r²SCAN gives Sr2ZnIrO6 in P21/c a net moment of 0.00 μB/atom.
HSE predicts that HfSi<sub>2</sub>O<sub>6</sub> in C2/c has a computed band gap of 7.45 eV.
r²SCAN gives a (110) slab of simple cubic BaBiO<sub>3</sub> a work function of 4.57 eV.
Measurements on Np (Pnma) find a bulk modulus of 119 GPa (polycrystal, 298 K, From ultrasonic speeds). r²SCAN gives Np in Pnma a bulk modulus of 157 GPa.
r²SCAN gives Cu2Ga2TeSe3 in C2 a volume of 23.1 Å³/atom.
r2SCAN+rVV10 gives Ca<sub>4</sub>Au<sub>5</sub>Ge<sub>3</sub> in Pm an energy of formation of -0.75 eV/atom.
r2SCAN, Reuss's bound at 300 K predicts that Si<sub>3</sub>C in P-4m2 has a Reuss bulk modulus at 300 K by r2SCAN of 128.7 GPa.
isotropic Eliashberg theory in r2SCAN gives AlB2-type VB<sub>2</sub> a superconducting temperature by isotropic Eliashberg theory in r2SCAN of 0.0 K.